Computed values

Task: estimate the DFT-r2SCAN result for Ga2S2Te [I4/mmm].
Answer: formation energy 0.0 eV per atom

Q: What does DFT-PBEsol give for WSnK₂O₆ [P4/mmm, No. 123]?
A: The formation energy is -2.0 eV per atom.

Task: estimate the DFT-PBEsol result for Zr₅C₂N₃ [C2/m, No. 12].
Answer: formation energy -1.6 eV per atom

Task: estimate the PET-OMAD-S (machine-learned potential) result for Ga₃PAsSb [P3m1, No. 156].
Answer: formation energy -0.2 eV per atom

Task: estimate the MACE-MPA-0 (machine-learned potential) result for GeZr2TiO8 [C222].
Answer: formation energy -2.9 eV per atom

Q: What does DFT-PBEsol give for Sn₂PbSe₃ [P3̄m1, No. 164]?
A: The formation energy is -0.5 eV per atom.

Q: What does DFT-PBE give for Ni₁₁Fe₁₂C₆ [Fm3̄m, No. 225]?
A: The formation energy is 0.1 eV per atom.

Q: What does MACE-MPA-0 (machine-learned potential) give for Zn₃SiTe [Pmmm, No. 47] (remark: doubtful: it relaxed to a cell whose proportions differ from the given one's by over 8%)?
A: The formation energy is 0.1 eV per atom.

Q: What does MACE-MPA-0+D3(BJ) (machine-learned potential) give for anti-Ruddlesden-Popper Ba₄Sb₂O?
A: The formation energy is -1.6 eV per atom.

Task: estimate the DFT-PBEsol result for a sheet of ZrTe₂I₂.
Answer: formation energy -0.8 eV per atom

Q: What does DFT (LDA) give for TiHfSn₂O₆ [Fm3̄m, No. 225]?
A: The formation energy is -2.6 eV per atom.

Q: What does rev-vdW-DF2 give for Ca₃SeTe₂ [P6̄m2, No. 187]?
A: The formation energy is -1.8 eV per atom.

Q: What does DFT-PBE give for FeEr₃Ge₃ [Cmcm, No. 63]?
A: The formation energy is -0.7 eV per atom.

Q: What does PET-OMat-S (machine-learned potential) give for MnCdSSe [Cm, No. 8] (remark: doubtful)?
A: The formation energy is -0.5 eV per atom.

Q: What does MACE-MPA-0 (machine-learned potential) give for Cu2CoPtAl4 [Cmmm] (remark: doubtful: it relaxed to a cell whose proportions differ from the given one's by over 8%)?
A: The formation energy is -0.5 eV per atom.

Task: estimate the DFT-PBEsol result for Al₄YN₅ [I4/m, No. 87] (remark: doubtful: it includes the strain energy of another functional's geometry).
Answer: formation energy -1.2 eV per atom

Task: estimate the revPBE result for PtPdGeSi [Pmn21] (remark: doubtful: it includes the strain energy of another functional's geometry).
Answer: formation energy -0.4 eV per atom

Task: estimate the PBE+D3(BJ) result for Sc₂Te₂ClI [P3m1, No. 156].
Answer: formation energy -1.5 eV per atom

Task: estimate the DFT-PBEsol result for Zr₂Ba₂N₃F₃ [P4̄m2, No. 115].
Answer: formation energy -2.3 eV per atom

Q: What does DFT-PBEsol give for Ba3Zr3In2C2 [P-4m2]?
A: The formation energy is 0.1 eV per atom.

Q: What does DFT-PBEsol give for ScGa2Al3N6 [P3m1]?
A: The formation energy is -1.2 eV per atom.

Task: estimate the r²SCAN+rVV10 result for ZrGeSi [F222, No. 22].
Answer: formation energy -0.6 eV per atom

Task: estimate the DFT-PBEsol result for CuPS₂ [Amm2, No. 38].
Answer: formation energy 0.1 eV per atom

As measured, PtAl2 (Fm-3m) has a formation enthalpy of -252 kJ/mol, or -0.8706 eV/atom (quoted from the de Boer and Pretorius compilations).
Q: What does DFT-PBEsol give for CaF2-type platinum dialuminide?
A: The formation energy is -0.9 eV per atom.

Task: estimate the PET-OMAD-S (machine-learned potential) result for InSc₂N₃ [I4/mmm, No. 139].
Answer: formation energy -1.3 eV per atom

Q: What does PBE+D3(BJ) give for La₂Na₂Sb₂O [Imm2, No. 44] (remark: doubtful: it includes the strain energy of another functional's geometry)?
A: The formation energy is -1.4 eV per atom.

Q: What does PBE+D3(BJ) give for SrLi₄Se₂F₂ [P4/mmm, No. 123]?
A: The formation energy is -1.9 eV per atom.

Q: What does DFT-PBE give for Fe₂Hf₄B [Fd3̄m, No. 227]?
A: The formation energy is -0.2 eV per atom.

Q: What does DFT-r2SCAN give for cubic double perovskite strontium nickel tungstate?
A: The formation energy is -2.7 eV per atom.

Task: estimate the SevenNet-l3i5 (machine-learned potential) result for Ti3Pt [Pm-3n].
Answer: formation energy -0.7 eV per atom

Q: What does DFT-PBE give for NiLi₂As₂ [Cmcm, No. 63] (remark: doubtful: it includes the strain energy of another functional's geometry)?
A: The formation energy is -0.4 eV per atom.

Q: What does SCAN give for titanium orthosilicate (TiSiO₄) [Cmmm, No. 65] (remark: doubtful: it includes the strain energy of another functional's geometry)?
A: The formation energy is -3.1 eV per atom.